Calculated properties

PBE run on tetragonal FeSbO4 (iron antimonate) (I4_1md) finished: cell parameter a = 6.675 Å, unit-cell parameter c = 6.078 Å, ρ = 5.926 g/cm^3, mean NN distance = 1.936 Å, minimum atomic pair distance r_min = 1.880 Å; vs measured: FeSbO4 (rutile, P42/mnm): density 6 g/cm³ (powder)
PBEsol0 run on CdTe (cadmium telluride) finished: calculated band gap = 2.09 eV; vs measured: band gap 1.5 eV (zinc blende)
MACE-MPA-0 (machine-learned potential) run on monoclinic LaScTa2O8 (C2) finished: formation energy per atom = -3.32 eV atom⁻¹
r2SCAN+D3(BJ) run on monoclinic Ti2ZrSe4Te2 (C2/m) finished: atomic volume = 25.0 Å³ per atom
PBE run on trigonal In6P3AsSb2 (P3m1), neutral antimony vacancy (site 2 of 2), 36-atom cell (remark: doubtful: the moment doesn't fit the electron count, so bands are partly filled on this k-mesh) finished: cell spin magnetic moment = 0.530 Bohr magnetons, highest spin moment of any atom = 0.042 Bohr magnetons
HSE06@PBE run on GaAlO3 (R-3) finished: calculated band gap = 5.88 eV; vs measured: GaAlO3 (alloy, R-3c): band gap 6.45 eV (film, XPS energy-loss onset)
PBEsol run on tetragonal lanthanum niobate, strontium on the lanthanum site, 1 in 4 finished: cell spin magnetic moment = 0.986 Bohr magnetons, highest spin moment of any atom = 0.075 Bohr magnetons
PBE run on (100)-oriented MnP-type nickel germanide surface, 8.1 Å film finished: work function = 4.61 eV
HSE06@PBE run on (100)-oriented polar orthorhombic zirconium dioxide surface, 7.9 Å film (remark: doubtful: the cells may differ in a second way, such as a distortion that only some of them made, so their differences needn't come from the stated change) finished: calculated band gap = 5.52 eV; vs measured: bulk ZrO2 (phase not stated): band gap 5.8 eV
r²SCAN run on (010)-oriented orthorhombic ZrTiSi2 surface (Pmn2_1), 20.3 Å film finished: electronic density of states near the Fermi level (within about 0.2 eV) = 0.429 states/eV per atom
TPSS run on B2 BeCo finished: electronic density of states near the Fermi level (within about 0.4 eV) = 0.874 states/eV per atom, DOS spin polarization near EF = -40.04 %, highest spin moment of any atom = 0.348 Bohr magnetons
HSE06@PBE run on AlB3N4, free-standing 2D crystal finished: ionisation energy = 6.42 eV